* Ag2InGaSe4 [I-4]: DFT-HSE06 calculated smallest direct gap 1.18 eV, density 5.58 g/cm3, energy relative to competing phases 1 meV per atom; vs observed: AgGa0.5In0.5Se2 (alloy, I-42d): band gap 1.4 eV (optical transmission edge)